First-principles data

## GaN
GFN1-xTB (tight binding) results
volume: 13.0 Å³ per atom
experiment: volume = 11.52 Å³/atom (diffraction)

## AsB2In2P3 (space group Pmm2, #25), -1.5% biaxial strain parallel to (100)
PET-OMat-S (machine-learned potential) results
energy relative to the unstrained cell: 2.962 meV/atom
mean in-plane stress, positive in tension: -1.881 GPa

## MoW2 (space group P-3m1, #164), +1.5% biaxial strain parallel to (0001)
WC results
computed band gap: 0.00 eV

## Mg2CdZnO4 (space group P3m1)
GW (G0W0@PBE) results
computed band gap: 2.07 eV